Calculated properties

| formula | symmetry | method | volume [Å³ per atom] | measured |
|---|---|---|---|---|
| Hf₂V₃Pt | R3̄m | PBEsol | 15.9 | - |
| WPt3 | P63/mmc | PET-OMat-S (machine-learned potential) | 15.6 | - |
| L10 NiFe | P4/mmm | TPSS | 11.0 | volume 11.49 Å³/atom (diffraction) |
| ZrCuGe₂ | P4/nmm | r2SCAN+rVV10 | 16.3 | - |